Calculated properties

PBE run on Co3Ag (space group I4/mmm, no. 139), nonmagnetic calculation finished: cell length a = 3.648 angstrom, c lattice constant = 7.274 angstrom, mass per unit volume = 9.767 g/cm³, average nearest-neighbor distance = 2.576 angstrom
PBE+D3(BJ) run on Sr3Fe2O5Br2 (space group I4/mmm, no. 139) finished: cell length a = 3.925 angstrom, c lattice constant = 25.56 angstrom, mass per unit volume = 5.183 g/cm³, average nearest-neighbor distance = 2.306 angstrom [observed: a = 3.96, c = 25.425 Å (powder XRD)]
PBEsol run on PbSbAsO6 (space group P312, no. 149), -1.2% (0001) biaxial strain finished: cell length a = 5.089 angstrom, c lattice constant = 5.477 angstrom, mass per unit volume = 6.756 g/cm³, average nearest-neighbor distance = 1.956 angstrom, shortest center-to-vertex distance in the Sb coordination polyhedron = 1.995 angstrom, distance from antimony to the furthest atom in its first coordination sphere = 1.995 angstrom
PBEsol run on Zn3InGaO6 (space group R3m, no. 160), +1.2% (0001) biaxial strain finished: cell length a = 3.333 angstrom, c lattice constant = 41.01 angstrom, mass per unit volume = 6.018 g/cm³, average nearest-neighbor distance = 1.977 angstrom, shortest center-to-vertex distance in the In coordination polyhedron = 2.197 angstrom, distance from indium to the furthest atom in its first coordination sphere = 2.203 angstrom
PBE run on InB3P4 (space group P-43m), +2.4% uniaxial strain along [111] finished: cell length a = 4.955 angstrom, mass per unit volume = 3.702 g/cm³, average nearest-neighbor distance = 2.106 angstrom, shortest center-to-vertex distance in the In coordination polyhedron = 2.371 angstrom, distance from indium to the furthest atom in its first coordination sphere = 2.377 angstrom, average lateral strain = -0.453 %
PBE+D3(BJ) run on BiSb3Te6 (space group R3m) finished: cell length a = 4.300 angstrom, c lattice constant = 59.94 angstrom, mass per unit volume = 6.954 g/cm³, average nearest-neighbor distance = 3.049 angstrom, shortest center-to-vertex distance in the Sb coordination polyhedron = 3.009 angstrom, distance from antimony to the furthest atom in its first coordination sphere = 3.154 angstrom
PBE run on La4InSnSi4 (space group P4/m, no. 83) finished: cell length a = 7.572 angstrom, c lattice constant = 4.453 angstrom, mass per unit volume = 5.862 g/cm³, average nearest-neighbor distance = 2.825 angstrom, shortest center-to-vertex distance in the Sn coordination polyhedron = 3.076 angstrom, distance from tin to the furthest atom in its first coordination sphere = 3.076 angstrom
PBE run on Zn3SSeTe (space group Cm, no. 8), uniaxially strained by -2.4% along [010] finished: cell length a = 13.58 angstrom, b-axis lattice constant = 3.993 angstrom, c lattice constant = 5.835 angstrom, mass per unit volume = 5.054 g/cm³, average nearest-neighbor distance = 2.428 angstrom, shortest center-to-vertex distance in the Zn coordination polyhedron = 2.362 angstrom
PBEsol run on FePtNi6 (space group Fm-3m, no. 225), uniaxially strained by -1.5% along [111] finished: cell length a = 7.083 angstrom, mass per unit volume = 11.28 g/cm³, average nearest-neighbor distance = 2.488 angstrom, shortest center-to-vertex distance in the Ni coordination polyhedron = 2.488 angstrom, distance from nickel to the furthest atom in its first coordination sphere = 2.520 angstrom, average lateral strain = 0.383 %
PBEsol run on PbSn4S5 (space group I4/mmm, no. 139) finished: cell length a = 4.085 angstrom, c lattice constant = 28.89 angstrom, mass per unit volume = 5.802 g/cm³, average nearest-neighbor distance = 2.843 angstrom [observed: PbSn4S5 (montesite): density = 5.66 g/cm³ (natural, massive; species status uncertain)]
PBEsol run on PdNiGeSi (space group Pmn21) finished: cell length a = 3.446 angstrom, b-axis lattice constant = 5.456 angstrom, c lattice constant = 5.914 angstrom, mass per unit volume = 7.939 g/cm³, average nearest-neighbor distance = 2.363 angstrom, shortest center-to-vertex distance in the Ge coordination polyhedron = 2.401 angstrom
PBEsol run on VNbS4 (space group Cmmm, no. 65) finished: cell length a = 8.217 angstrom, b-axis lattice constant = 8.279 angstrom, c lattice constant = 3.216 angstrom, mass per unit volume = 4.131 g/cm³, average nearest-neighbor distance = 2.331 angstrom, shortest center-to-vertex distance in the Nb coordination polyhedron = 2.399 angstrom
r2SCAN run on δ-molybdenum mononitride (space group P63mc, no. 186), uniaxially strained by -2% along [0001] finished: cell length a = 5.774 angstrom, c lattice constant = 5.529 angstrom, mass per unit volume = 9.150 g/cm³, average nearest-neighbor distance = 2.133 angstrom, shortest center-to-vertex distance in the Mo coordination polyhedron = 2.123 angstrom, distance from molybdenum to the furthest atom in its first coordination sphere = 2.204 angstrom [observed: unstrained MoN (P63mc): a = 5.737, c = 5.619 Å (powder, neutron diffraction); unstrained MoN (hexagonal): density = 9.2 g/cm³ (298 K)]
PBEsol run on Mg2CdZnO4 (space group C2/m, no. 12), -2% (100) biaxial strain finished: cell length a = 10.89 angstrom, b-axis lattice constant = 6.081 angstrom, c lattice constant = 7.423 angstrom, mass per unit volume = 5.883 g/cm³, average nearest-neighbor distance = 2.127 angstrom, shortest center-to-vertex distance in the Mg coordination polyhedron = 2.135 angstrom
PBEsol run on InGa2AlO6 (space group Cm, no. 8), -1.5% (010) biaxial strain finished: cell length a = 12.07 angstrom, b-axis lattice constant = 3.123 angstrom, c lattice constant = 5.945 angstrom, mass per unit volume = 5.759 g/cm³, average nearest-neighbor distance = 1.872 angstrom, shortest center-to-vertex distance in the O coordination polyhedron = 1.819 angstrom
PBE run on monoclinic hafnia (space group P21/c, no. 14) finished: cell length a = 5.146 angstrom, b-axis lattice constant = 5.196 angstrom, c lattice constant = 5.339 angstrom, mass per unit volume = 9.932 g/cm³, average nearest-neighbor distance = 2.079 angstrom, angle β between the conventional lattice vectors a and c = 99.60 ° [observed: a = 5.117, b = 5.175, c = 5.291 Å (on the paper's own axes), density = 10.3 g/cm³ (monoclinic, powder)]